First-principles data

TASK run on delafossite LaCuO₂ in R3̄m, Bi atom occupying a Cu lattice site, substitution level 1/8 (remark: doubtful: the result may have an error that comes from the set-up or the analysis) finished: largest spin moment on one atom = 0.727 μB
HSE06 run on Sb₂CrS₆ in P1̄ finished: largest spin moment on one atom = 2.986 μB
PBEsol run on ilmenite nickel titanium trioxide in R3̄ finished: largest spin moment on one atom = 1.517 μB, median energy of the optical transitions = 3.971 eV [experiment: ordered moment = 2.25 μB (powder, for Ni, neutron diffraction)]
rVV10 run on CaB2N3H13 in P21/c, C substituting for N (site 3 of 3), 1 in 12 (remark: doubtful: two programs disagree under rVV10) finished: largest spin moment on one atom = 0.204 μB
HISS run on Cr₂GaSe₄ in Fd3̄m finished: largest spin moment on one atom = 3.394 μB
HISS run on Ca₂FeIrO₆ in C2/m (remark: not the ground state) finished: largest spin moment on one atom = 4.200 μB
r²SCAN+rVV10 run on Ca₂CrTaO₆ in C2/m (remark: not the ground state) finished: largest spin moment on one atom = 2.500 μB
r²SCAN+rVV10 run on double perovskite Sc₂MnNiO₆, (010)-oriented surface, film thickness 5.3 Å (remark: not the ground state) finished: largest spin moment on one atom = 2.506 μB